Computed values

DFT (LDA) gives the (10-10) surface of CaIn2Bi2 in P63/mmc (8.0 Å film) (remark: doubtful: it includes the strain energy of another functional's geometry) a surface energy of 0.74 J/m2.
DD-r2SCANH predicts that rhombohedral perovskite BiAlO<sub>3</sub> has a theoretical widest gap near the Fermi level of 4.455 eV and a theoretical gap between filled and empty levels of 4.455 eV.
DFT-HSE06 gives a gallium atom occupying an aluminum lattice site in La<sub>3</sub>Al<sub>2</sub> in P4/mbm, tetragonal (x_Ga = 12.5%) a density of states within about 0.4 eV of the Fermi level of 0.881 states/eV per atom.
PET-OMat-S+D3(BJ) (machine-learned potential) predicts that a neutral S vacancy (site 1 of 5) in Sn2Pt2S7Te in Cm (24-atom cell, from the pure elements) has a formation energy of 1.99 eV.
MACE-MPA-0 (machine-learned potential) predicts that PdPtNi<sub>3</sub> in Pm, monoclinic has a volume of 12.9 Å³/atom.
HISS predicts that the (11-20) surface of Ga2Al2NP3 in R3m (5.5 Å film) (remark: doubtful: it includes the strain energy of another functional's geometry) has a surface energy of 0.83 J/m2.
optB88-vdW predicts that a neutral vacancy on the indium sublattice (site 4 of 6) in In<sub>6</sub>GaSb<sub>7</sub> in P1, triclinic (28-atom host supercell, chemical potentials taken from the elemental phases) (remark: doubtful: it includes the strain energy of another functional's geometry) has a formation energy of 1.69 eV.
DFT-HSE06 predicts that a neutral scandium antisite on the zinc site (next to 3 Ca, 1 Mg, 4 Sc and 6 Zn) in CaMgSc<sub>2</sub>Zn<sub>4</sub> in R-3m, rhombohedral (periodic cell with 32 atoms) has a density of states within about 0.4 eV of the Fermi level of 0.471 states/eV per atom.
MACE-MPA-0 (machine-learned potential) gives a neutral vacancy on the cobalt sublattice (site 5 of 5) in TiTaRuCo<sub>5</sub> in Pmm2, orthorhombic (32-atom host supercell, chemical potentials taken from the elemental phases) a formation energy of 1.90 eV.
DFT-HSE06 gives a platinum atom occupying a copper lattice site in AuCuGa<sub>2</sub>O<sub>4</sub> in P-6m2, hexagonal (on 1 of 4 sublattice sites) a substitution energy of 1.31 eV.
r2SCAN+D3(BJ) gives a hafnium atom occupying a lanthanum lattice site in double perovskite La<sub>2</sub>ZnTiO<sub>6</sub> (on 1 of 8 sublattice sites) a substitution energy of 2.31 eV.
MACE-MPA-0 (machine-learned potential) gives ordered BaGeAs<sub>1.5</sub>P<sub>0.5</sub> in C2, monoclinic a formation energy of -0.57 eV/atom.
DFT-PBEsol predicts that Ge substituting for As in Sc4AsS4 in I4/m (1 in 4) has a substitution energy of 1.52 eV.
N12 predicts that a neutral In vacancy (site 2 of 2) in RbScIn2Cl6 in R3 (30-atom cell) has a net spin moment of the cell of 0.982 μB and a largest spin moment on one atom of 0.332 μB.
GFN1-xTB (tight binding) predicts that Ru9Ir in P-6m2 has a bulk modulus of 212 GPa.
DFT-HSE06 gives the (001) face of K<sub>2</sub>IrO<sub>4</sub> in C2/m, monoclinic (17.4 Å thick layer) (remark: doubtful) a theoretical band gap of 1.20 eV.
r2SCAN+SOC gives the (110) face of PtAuGa<sub>2</sub> in Pmc2<sub>1</sub>, orthorhombic (9.3 Å thick layer) a density of states within about 0.2 eV of the Fermi level of 0.279 states/eV per atom.
In experiments on Ca3GeO (Imma), the optical gap is 0.8 eV (from a Tauc plot for a direct gap, at room temperature, by diffuse reflectance, on a pressed powder). DFT-HSE06 predicts that a silicon atom occupying an oxygen lattice site in cubic inverse perovskite Ca<sub>3</sub>GeO (on 1 of 8 sublattice sites) (remark: doubtful: the moment doesn't fit the electron count, so bands are partly filled on this k-mesh) has a theoretical widest gap near the Fermi level of 0.272 eV, a theoretical gap between filled and empty levels of 0.000 eV, a net spin moment of the cell of 1.25 μB and a largest spin moment on one atom of 0.327 μB.
DFT-PBEsol gives a neutral vacancy on the oxygen sublattice in Y<sub>3</sub>AlO in Pm-3m, cubic (40-atom host supercell, chemical potentials taken from the elemental phases) a formation energy of 6.78 eV.
rVV10 predicts that a phosphorus atom occupying a selenium lattice site in Hf<sub>3</sub>S<sub>4</sub>SeTe in Cm, monoclinic (on 1 of 4 sublattice sites) has a density of states within about 0.4 eV of the Fermi level of 0.114 states/eV per atom.
PET-OMat-S (machine-learned potential) predicts that the (101) surface of SrRuZnP in P4/nmm (11.1 Å film) has a surface energy of 0.65 J/m2.
DFT-PBEsol gives TiV5Ag8 in Amm2 (remark: doubtful: the cell and its end members may not have kept one structure) an energy of mixing from Ti3Ag4 and V3Ag4 in the I4/mmm structure of 113.8 meV/atom.
DFT-PBEsol predicts that Hf4P5 in I4/m has a density of states within about 0.4 eV of the Fermi level of 0.306 states/eV per atom.
DFT-HSE06 predicts that a lead atom occupying an aluminum lattice site in SrScPd<sub>2</sub>Al in I-4m2, tetragonal (on 1 of 5 sublattice sites) has a density of states within about 0.4 eV of the Fermi level of 0.557 states/eV per atom.